Computed values

Compound; Symmetry; Case; Method; Remark; Result; experiment
ordered Sn0.25Ge0.125Si0.625; Amm2, No. 38; -; rSCAN; doubtful: it includes the strain energy of another functional's geometry; formation energy from the elements 0.13 eV per atom; -
Ag6HgGa; P4/mmm, No. 123; -; HSE06; -; theoretical bandgap energy 0.00 eV; -
ordered Mg0.8Zn0.2S; R3m, No. 160; -; sX-LDA; -; theoretical bandgap energy 3.50 eV; -
Ga5AlP3As3; P3m1, No. 156; -; PET-OMAD-S (machine-learned potential); -; "elastic stiffness c44 35.45 GPa; Poisson's ratio (Hill) 0.263; Vickers hardness HV from an empirical formula 6.100 GPa; longitudinal wave velocity of the polycrystalline aggregate 5.299 km s⁻¹; transverse elastic wave velocity in the polycrystal 3.004 km s⁻¹; Debye temperature from elastic wave velocities 358.0 K"; -
BeTiIrAl; F-43m, No. 216; -; PET-OMat-S (machine-learned potential); -; cell volume per atom 13.5 Å³ per atom; -
Na3MoO4; I-42m, No. 121; on the lattice of Na3CrO4; PBEsol; -; "mean nearest-neighbor separation 2.028 angstrom; mean distance d_avg of the 4 nearest atoms from the Mo site 1.831 angstrom"; -
W2Ir3Co3; Pm; -; PET-OMat-S (machine-learned potential); -; "arithmetic mean of the Voigt and Reuss shear moduli 154.6 GPa; E_VRH 395.1 GPa; Poisson's ratio (Hill) 0.278; longitudinal wave velocity of the polycrystalline aggregate 5.362 km s⁻¹; transverse elastic wave velocity in the polycrystal 2.974 km s⁻¹; Debye temperature from elastic wave velocities 416.1 K"; -
La3PtPd8; R-3m, No. 166; -; HSE06; -; cell volume per atom 19.3 Å³ per atom; -
Sr2Ta2O7; Cmc21; +3% biaxial strain in the (001) plane, other dimensions held; SevenNet-l3i5 (machine-learned potential); doubtful; "elastic strain energy 25.40 meV/atom; mean in-plane stress σ∥ (positive = tensile) 8.861 GPa"; -
CuO; R3m, No. 160; +1.6% biaxial strain in the (0001) plane; WC; -; density of states within about 0.2 eV of the Fermi energy 1.226 states/eV per atom; -
wolframite NiWO4; -; -; mBEEF; -; largest local magnetic moment (spin contribution) 1.682 μ_B; ordered moment 2.25 μB (single crystal, for Ni, single-crystal neutron diffraction)
Ca2CoO3Br; P4/nmm, No. 129; -; rVV10; -; lowest optical-branch frequency at the BZ center (negative for an imaginary mode) 46.59 cm^-1; -